Computed values

compound; symmetry; system; theory; remark; result; experiment
ScLaPt₂Al₂; P3̄m1, #164; at 4 GPa; HISS; -; volume 19 Å³/atom; -
SrCu2O3; Cmmm; -; SCAN; -; density of states within about 0.4 eV of the Fermi level 0.297 states/eV per atom; -
EuIr₂Ge₂; I4/mmm, #139; -; PBEsol+SOC; -; computed band gap 0.0 eV; -
Ca₂V₂O₇; P1̄, #2; +2% equibiaxial strain in (001); r²SCAN; -; "lattice constant a 6.795 Å; lattice constant b 7.082 Å; lattice constant c 6.997 Å; density 3.292 g/cm³; mean distance to the nearest neighbour 1.830 Å; shortest distance from O to its first shell of neighbours 1.661 Å"; Ca2V2O7 (P-1): a = 6.668, b = 6.923, c = 7.018 Å (powder XRD, on the paper's own axes)
SiGeCl₄; Pmn2₁, #31; +3% equibiaxial strain in (100); rVV10; -; "energy relative to the unstrained cell 2.995 meV/atom; mean in-plane stress, positive in tension 0.514 GPa"; -
In3GaSe3S; Cm; at 4 GPa; HSE06+D3(BJ); -; lowest optical phonon at the zone centre (negative if imaginary) 45.25 cm⁻¹; -
Sc₆CoNi₃Zn₂; I4mm, #107; -; GGA-PBEsol; -; bulk modulus 106 GPa; -
RbLi2ScSb2; P-3m1; -; DFT-LDA; -; "elastic constant C13 16.28 GPa; elastic constant C33 51.88 GPa; elastic constant C44 21.07 GPa; Poisson's ratio (Hill average) 0.220; longitudinal speed of sound in a polycrystal 4.022 km/s; transverse speed of sound in a polycrystal 2.409 km/s"; -
GaAlWO6; P-31c; -; GGA-PBEsol; -; "elastic constant C13 120.0 GPa; elastic constant C33 284.2 GPa; elastic constant C44 86.71 GPa; Poisson's ratio (Hill average) 0.287; longitudinal speed of sound in a polycrystal 6.915 km/s; transverse speed of sound in a polycrystal 3.777 km/s"; -
CsAu₂Cl₂I; P2₁/m, #11; -; GGA-PBEsol; -; formation energy -0.7 eV/atom; -
BaVN₃; Cmcm, #63; at 8 GPa; BLYP; -; volume 15 Å³/atom; -
Y₂C₃N₆; C2/m, #12; -; HLE17; -; mean electron effective mass 0.89 m_e; -
MnRuRhGe; F-43m; -; vdW-DF2; -; volume 15 Å³/atom; -
HgCd₃Se₂Te₂; Cmm2, #35; -; GGA-PBEsol; -; "shear modulus (Hill average) 14.02 GPa; Young's modulus (Hill average) 38.16 GPa; Poisson's ratio (Hill average) 0.361; longitudinal speed of sound in a polycrystal 3.200 km/s; transverse speed of sound in a polycrystal 1.490 km/s; elastic Debye temperature 158.6 K"; -
V₂AlC MAX phase; P6₃/mmc, #194; -1.5% equibiaxial strain in (101̄0); vdW-DF-cx; -; volume 12 Å³/atom; -
In₄AsSb₃; P4̄m2, #115; -; r²SCAN; -; "shear modulus (Hill average) 22.94 GPa; Young's modulus (Hill average) 59.06 GPa; elastic constant C11 81.44 GPa; elastic constant C12 22.26 GPa; elastic constant C13 35.90 GPa; elastic constant C33 66.14 GPa"; -
CaScAu₂Pb₂; P3̄m1, #164; -; GGA-PBEsol; doubtful: it relaxed to a cell whose proportions differ from the given one's by over 8%; "elastic constant C33 56.72 GPa; elastic constant C44 21.96 GPa; Poisson's ratio (Hill average) 0.365; longitudinal speed of sound in a polycrystal 2.774 km/s; transverse speed of sound in a polycrystal 1.278 km/s; elastic Debye temperature 150.1 K"; -
Li₄OBr₂; I4/mmm, #139; uniaxial [110] strain of +2.25%; HSE; without LO-TO splitting; highest zone-center phonon frequency 543 cm-1; -
CaZnSSe; Pmm2; -; evGW0@r²SCAN; -; computed band gap 3.3 eV; -
NbV2C2; R-3m; -; GGA-PBEsol; -; "elastic constant C33 434.4 GPa; elastic constant C44 102.2 GPa; Drude plasma energy (mean over directions) 4.599 eV; Drude plasma energy (in the basal plane) 4.532 eV; Drude plasma energy (along c) 4.731 eV; resistivity times mean free path, ρλ (mean over directions) 10.18 10⁻¹⁶ Ω m²"; -
Ge₂Si; P3̄m1, #164; +1.5% equibiaxial strain in (0001), other strain components zero; PBEsol+SOC; doubtful: the gap is so narrow that the bands may be crossed or inverted; computed smallest direct gap 0.139 eV; -
Hf3RhCu2; P4/mmm; -; HSE; -; volume 17 Å³/atom; -
ZrTi₂NbN₄; R3m, #160; -; SOGGA; doubtful: it includes the strain energy of another functional's geometry; formation energy -1.7 eV/atom; -
CdAu₂F₈; C2/m, #12; -; optB88-vdW; without LO-TO splitting; highest zone-center phonon frequency 561 cm-1; -
Sr₃SSe₂; P3̄m1, #164; -; GGA-PBEsol; -; "elastic constant C13 32.57 GPa; elastic constant C33 78.33 GPa; elastic constant C44 39.53 GPa; Poisson's ratio (Hill average) 0.235; longitudinal speed of sound in a polycrystal 4.511 km/s; transverse speed of sound in a polycrystal 2.656 km/s"; -
chi-WCo₃; -; uniaxial [0001] strain of -1%; HSE; doubtful; "energy relative to the unstrained cell 1.787 meV/atom; uniaxial stress, positive in tension -4.793 GPa"; -
Rh₂CuSn; I4/mmm, #139; -; optPBE-vdW; -; volume 15 Å³/atom; Rh2CuSn (Fm-3m): volume 14.51 Å³/atom (diffraction)
Li₂ClBr; P4̄m2, #115; -; r²SCAN+rVV10; -; volume 22 Å³/atom; -
Ti₂TaPd₃Ge₃; Amm2, #38; -; BEEF-vdW; -; computed band gap 0.0 eV; -
LaSnO; P4/nmm; -; GGA-PBEsol; -; "resistivity from phonons at 300 K (along c) 212.8 μΩ cm; electrons' mean free path at 300 K 7.021 nm"; -
1T-MnSe₂; -; +0.75% equibiaxial strain in (0001); DFT-LDA; -; net magnetic moment 0.9 μB/atom; MnSe2 (P-3m1): saturation moment per atom 1.3 μB (monolayer, film, approximate, MBE-grown on GaSe-seeded GaAs)
LaAuGa₆; P4/mmm, #123; at 5 GPa; PET-OMAD-S (machine-learned potential); -; volume 18 Å³/atom; -